Benchmark for NbAs2 (C2/m)

### Band gap
| source | value | notes |
|---|---|---|
| experiment | 0 eV | a metal, no gap |
| HSE06 | 0.00 eV | calculated |
| optB86b-vdW | 0.00 eV | calculated |
| vdW-DF-C09 | 0.00 eV | calculated |
| mBJ | 0.00 eV | calculated |
| TM | 0.00 eV | calculated |
| PBEsol | 0.00 eV | calculated |
| PW91 | 0.00 eV | calculated |
| BEEF-vdW | 0.00 eV | calculated |
| PBE | 0.00 eV | calculated |
| rev-vdW-DF2 | 0.00 eV | calculated |
| AM05 | 0.00 eV | calculated |
| LDA | 0.00 eV | calculated |
| r2SCAN | 0.00 eV | calculated |
| LC-ωPBE | 2.70 eV | calculated |

### Density
| source | value | notes |
|---|---|---|
| experiment | 7.41 g/cm³ | monoclinic |
| r²SCAN+rVV10 | 7.44 g/cm³ | calculated |
| LDA | 7.697 g/cm³ | calculated |
| PBEsol | 7.584 g/cm³ | calculated |
| PBE | 7.31 g/cm³ | calculated |
| r2SCAN | 7.38 g/cm³ | calculated |

### Volume
| source | value | notes |
|---|---|---|
| experiment | 18.01 Å³/atom | 295 K, diffraction |
| LAK | 18.82 Å³/atom | calculated |
| PBE | 18.37 Å³/atom | calculated |
| PBEsol | 17.71 Å³/atom | calculated |
| HSE06 | 17.75 Å³/atom | calculated |
| rev-vdW-DF2 | 18.46 Å³/atom | calculated |
| PET-OMAD-S+D3(BJ) (machine-learned potential) | 17.06 Å³/atom | calculated |
| r2SCAN | 18.22 Å³/atom | calculated |
| PET-MAD-S 1.6 (machine-learned potential) | 18.37 Å³/atom | calculated |
| BEEF-vdW | 18.53 Å³/atom | calculated |
| SevenNet-l3i5 (machine-learned potential) | 18.49 Å³/atom | calculated |
| MACE-MPA-0 (machine-learned potential) | 18.07 Å³/atom | calculated |
| SevenNet-0 (machine-learned potential) | 18.52 Å³/atom | calculated |
| TM | 17.74 Å³/atom | calculated |
| LDA | 17.35 Å³/atom | calculated |